DFT results

## Hf4NbC5 (110) surface (I4/mmm, no. 139), t_film = 9.1 Å
DFT-PBEsol results
mean distance to the closest neighbouring atom: 2.221 Å
separation of the film's two opposite outermost atomic planes: 6.956 Å
minimum distance between any two atoms: 2.065 Å

## Au3In (Pmmn, no. 59), Ga_In, 12.5% Ga doping
DFT-PBEsol results
density of states within about 0.4 eV of the Fermi energy: 0.305 states/eV per atom

## Mg2ZnO3 (I4/mmm, no. 139), neutral Vac_O (next to 5 Mg and 1 Zn), +0.75% biaxial (001) strain, 30-atom supercell, elemental reference states
DFT-PBE results
remark: doubtful: it includes the strain energy of another functional's geometry
ΔE_f: 5.78 eV

## Zn5S4Se (Cm, no. 8)
DFT-PBEsol results
calculated largest energy gap near the Fermi level: 1.553 eV
calculated ε(lowest unoccupied) − ε(highest occupied): 1.553 eV

## LaGaSb2 (C2221), (110) surface, 12.8 Å film
DFT-PBEsol results
WF: 4.38 eV

## Sn2S3Se (Imm2)
DFT-PBE results
unit-cell edge length a: 7.497 Å
lattice parameter b: 7.614 Å
length of lattice vector c: 10.66 Å

## NaInRe2O8 (I-4), N substituting for O (site 2 of 2), 1 in 16
DFT-PBEsol results
unit-cell edge length a: 5.257 Å
length of lattice vector c: 11.78 Å
average distance from the dopant site to its nearest neighbor: 1.738 Å
ΔV/V (per-atom volumes): -13.29 %

## GeAs (I4mm), (100) surface, 13.1 Å film
WC results
WF: 4.85 eV

## Nb5CN4 (110) surface (I4/m, no. 87), t_film = 9.9 Å
DFT-PBEsol results
WF: 3.28 eV

## InGa2AlO6 (Cm, no. 8), neutral Vac_Ga (site 2 of 2), 30-atom simulation cell
HSE06@PBE results
calculated largest energy gap near the Fermi level: 1.350 eV
calculated ε(lowest unoccupied) − ε(highest occupied): 0.588 eV
total spin magnetic moment of the cell: 3 Bohr magnetons
maximum local spin moment: 0.457 Bohr magnetons

## Hg2As3I (C2/c, no. 15)
DFT-HSE06 results
calculated bandgap energy: 1.26 eV

## TaSnSe4 (P2/m), sheet, 1 layer
PET-OMat-S (machine-learned potential) results
remark: doubtful: it includes the strain energy of another functional's geometry
formation enthalpy: -0.55 eV per atom

## BaCuNiAs2 (100) surface (I-4m2, no. 119), t_film = 4.2 Å
DFT-PBE results
WF: 4.41 eV

## HfZr3C4 (Cmmm), Mo substituting for Hf, under -2.4% of biaxial strain in the (110) plane, 1 in 4
PET-OMat-S (machine-learned potential) results
substitutional energy: 1.79 eV

## gamma-InSe (R3m), sheet, 1 layer
r²SCAN+D3(BJ) results
mean distance to the closest neighbouring atom: 2.645 Å
thickness between the outermost atoms: 5.334 Å
unit-cell edge length a: 4.016 Å

## CdZn4S4Se (Imm2), neutral Zn vacancy (site 2 of 4), 30-atom cell
DFT-PBE results
remark: doubtful
total spin magnetic moment of the cell: 0.450 Bohr magnetons
maximum local spin moment: 0.092 Bohr magnetons

## GeSi2N4 (Cc, no. 9), B_Si (site 2 of 2), 1/8 substitution
DFT-PBEsol results
total spin magnetic moment of the cell: 0.999 Bohr magnetons
maximum local spin moment: 0.088 Bohr magnetons

## CdHgTe2 (11-20) surface (P3m1, no. 156), t_film = 4.6 Å
DFT-PBEsol results
E_surf: 0.18 J m⁻²

## CdCoC2O6 (R-3, no. 148)
mBJ results
maximum local spin moment: 2.819 Bohr magnetons

## MnPd2Li (Fm-3m), neutral Li vacancy, 32-atom cell, from the pure elements
optB88-vdW results
remark: doubtful: it includes the strain energy of another functional's geometry
ΔE_f: 1.66 eV

## MgVPO6 (Cm, no. 8)
DFT-PBEsol results
remark: doubtful: it includes the strain energy of another functional's geometry
formation enthalpy: -2.32 eV per atom

## HgCd2S2Se (11-20) surface (P3m1, no. 156), t_film = 6.3 Å
HSEsol results
ionization potential (IP): 6.26 eV

## MgTe (F-43m, no. 216)
PET-OMat-S (machine-learned potential) results
average volume per atom: 34.5 Å^3/atom
experiment: MgTe (P63mc): volume 32.42 Å³/atom (diffraction)

## Cs2NbSbO6 (Fm-3m)
DFT-r2SCAN results
Hill shear modulus: 121.0 GPa
modulus of elasticity (Hill average): 292.1 GPa
Hill-averaged Poisson ratio: 0.207
longitudinal wave velocity of the polycrystalline aggregate: 6.912 km s⁻¹
polycrystalline transverse sound velocity: 4.201 km s⁻¹
Debye temperature from elastic constants: 573.8 K

## LuOs2Si2 (I4/mmm), (100) surface, 6.2 Å film
DFT-PBEsol results
E_surf: 2.66 J m⁻²

## ScCu2GaO4 (P-3m1, no. 164), neutral Vac_Cu, 32-atom simulation cell
DFT-r2SCAN results
total spin magnetic moment of the cell: 1 Bohr magnetons
maximum local spin moment: 0.144 Bohr magnetons

## HfZrN2 (P4/mmm, no. 123), neutral Vac_Zr, +1% biaxial (001) strain, 32-atom supercell, elemental reference states
MACE-MPA-0 (machine-learned potential) results
ΔE_f: 2.45 eV

## CoNiGe2 (Pmc2_1, no. 26)
DFT-PBE results
unit-cell edge length a: 3.428 Å
lattice parameter b: 5.941 Å
length of lattice vector c: 5.302 Å
calculated density: 8.085 g/cm³
mean distance to the closest neighbouring atom: 2.344 Å
minimum distance between any two atoms: 2.340 Å

## GeCrTe3 (R-3, no. 148), freestanding sheet, number of layers: 2
HSEsol results
calculated bandgap energy: 0.93 eV
experiment: bulk GeCrTe3 (R-3): band gap 0.6 eV (indirect, approximate)

## beta-Si3N4 (P63/m)
HSE06@PBE results
calculated bandgap energy: 5.78 eV
experiment: Si3N4 (amorphous): band gap 5.0 eV (298 K)

## ZrSiC2 (P63mc)
GLLB-SC results
electron effective mass: 0.54 m₀

## beta-CuCl (11-20) surface, t_film = 5.7 Å
DFT-PBE results
ionization potential (IP): 5.54 eV